First-principles data

Within PBE, As3B3N8 (#6) is found to have an electron effective mass of 0.39 m₀. HfZr3O8 (Cm) was studied in MACE-MPA-0+D3(BJ) (machine-learned potential), where its lowest optical phonon frequency at Γ (imaginary shown as negative) equals 79.36 cm^-1. Within rev-vdW-DF2, Ge2MgO6Sn3 (#99) is found to have an electron effective mass of 0.46 m₀. Within PBEsol+D3(BJ), ordered Mg0.5Zn0.5Se (#156) (-0.8% (0001) biaxial strain) is found to have a calculated band gap of 1.8 eV. Gd2Zn2P3 (C2/m) was studied in PBE+U, where its maximum site-projected spin moment equals 7.010 μ_B. Within PBEsol, W6Mo (Fmmm) (-2% biaxial strain in the (010) plane) is found to have an a of 3.087 angstrom, a b of 4.536 angstrom, a lattice parameter c of 30.61 angstrom, a ρ of 18.58 g/cm^3, a mean nearest-neighbour distance of 2.674 angstrom and a minimum distance from W to its nearest neighbors of 2.665 angstrom. ZrTaNb2N4 (P-6m2) (+1.5% uniaxial strain along [0001]) was studied in r2SCAN, where its average volume per atom equals 11 Å3/atom. Within PET-OMat-S+D3(BJ) (machine-learned potential), cotunnite-type CaH2 (#62) is found to have an average volume per atom of 11 Å3/atom. Measurements on it find a volume of 12.25 Å³/atom (150 K, diffraction). zinc-blende CdTe (F-43m) (-1.5% uniaxial strain along [111]) was studied in PBE, where its average volume per atom equals 36 Å3/atom. In the lab, unstrained CdTe (F-43m) shows a volume of 34.01 Å³/atom (diffraction). Within optB88-vdW, rock salt CdO (remark: doubtful) is found to have a N(E) within ~0.2 eV of EF of 0.043 states/eV per atom. BiGe2Sb3Te8 (#8) (uniaxial strain ∥ [100]: -1.6%) was studied in PBEsol, where its elastic strain energy equals 1.218 meV atom⁻¹ and its uniaxial stress (+ tensile, − compressive) equals -0.773 GPa. ordered Ge0.75Si0.25 (#187) was studied in PET-OMAD-S (machine-learned potential), where its average volume per atom equals 22 Å3/atom. Within PW91, ordered Hg0.5Zn0.5Se0.5Te0.5 (#160) (uniaxial strain ∥ [0001]: -2%) is found to have an elastic strain energy of 2.353 meV atom⁻¹ and a uniaxial stress (+ tensile, − compressive) of -1.365 GPa. Se2Te2TiW (#156) was studied in PBE+rVV10L, where its N(E) within ~0.2 eV of EF equals 0.413 states/eV per atom. NbSe8W3 (#187) was studied in rev-vdW-DF2, where its ρ equals 8.431 g/cm^3, its mean nearest-neighbour distance equals 2.559 angstrom, its a equals 3.338 angstrom, its lattice parameter c equals 26.05 angstrom and its avg. NN distance at the Se site (3 neighbors) equals 2.559 angstrom. Within PET-OMat-S (machine-learned potential), GaN5Sc3Y (#8) is found to have a G_VRH of 98.43 GPa and a Young's modulus E in the Hill approximation of 247.6 GPa. Within r2SCAN, AgNi2Sb (R-3m) (at 4.5 GPa) is found to have a N(E) within ~0.2 eV of EF of 0.478 states/eV per atom. Ba2Ca3Co2Sb6 (#55) was studied in PBE, where its a equals 12.70 angstrom, its b equals 14.18 angstrom and its lattice parameter c equals 4.502 angstrom. Within PBEsol, beta-N4Si3 (#176) (+3.6% (0001) biaxial strain) is found to have a lowest optical phonon frequency at Γ (imaginary shown as negative) of 191.3 cm^-1 and a mean high-frequency relative permittivity of 4.428. Experimentally, unstrained N4Si3 (P63/m) has an electronic permittivity of 4. ordered In0.75Ga0.25N (#6) (+1.5% (001) biaxial strain) was studied in GFN1-xTB (tight binding), where its elastic strain energy equals 3.134 meV atom⁻¹ and its average in-plane normal stress (+ tensile, − compressive) equals 2.044 GPa. AuPd (#139) was studied in SevenNet-l3i5 (machine-learned potential), where its total energy with respect to the P4/nmm-ordered phase equals -29.36 meV atom⁻¹. CoFe2Ni (#123) was studied in PBE, where its a equals 2.914 angstrom, its ρ equals 8.207 g/cm^3 and its mean nearest-neighbour distance equals 2.471 angstrom. Within PBE, Co4Ge7Hf4 (#139) is found to have an average volume per atom of 15 Å3/atom. B20 CoSi (P213) was studied in PBEsol, where its average volume per atom equals 11 Å3/atom.